According to vdW-DF2, spinel mercury thioindate has a volume of 26.2 Å³ per atom. In experiments on it, the volume is 22.57 Å³/atom (diffraction).

At the revPBE level, disodium sulfate-V shows a volume of 14.0 Å³ per atom. As measured, it has a volume of 12.67 Å³/atom (diffraction).